When Ga18Se17 (space group C2/m) is calculated with r2SCAN+rVV10, the volume per atom is 24.7 A^3/atom. When Pd2SbTe2 (space group P6_3/mmc) is calculated with DFT (r2SCAN), the volume per atom is 23.4 A^3/atom. When Ti2SrBa2O7 (space group I4/mmm) is calculated with DFT (r2SCAN), the volume per atom is 13.9 A^3/atom. When Sn4Pd2CdCaO12 (space group Pmmm) is calculated with r2SCAN+rVV10, the volume per atom is 12.5 A^3/atom. In experiments on Zn(OH)2 (P212121), the volume is 10.65 Å³/atom (50 K, diffraction). When ε-zinc hydroxide is calculated with r2SCAN+rVV10, the volume per atom is 10.3 A^3/atom. When K2H(CN) (space group R3m) is calculated with r2SCAN+rVV10, the volume per atom is 22.4 A^3/atom. Measurements on Ba2OTe (P4/nmm) find a volume of 31.49 Å³/atom (200 K, diffraction). We ran hybrid DFT (HSE06) on Ba2OTe (space group P4/nmm) and found that its volume per atom is 32.2 A^3/atom. We ran r2SCAN+rVV10 on Sn7Au8Co6Nb7 (space group Amm2) and found that its volume per atom is 17.4 A^3/atom. We ran DFT (r2SCAN) on Ru2VSc (space group P4/mmm) and found that its volume per atom is 14.7 A^3/atom. We ran r2SCANh on SnAl2MgN4 (space group I-4) and found that its volume per atom is 11.9 A^3/atom. When Zn3Mg7Cs10As10 (space group C222) is calculated with DFT (r2SCAN), the volume per atom is 30.2 A^3/atom. We ran HSEsol on GaNa2IO6 (space group P2_1/c) and found that its volume per atom is 10.4 A^3/atom.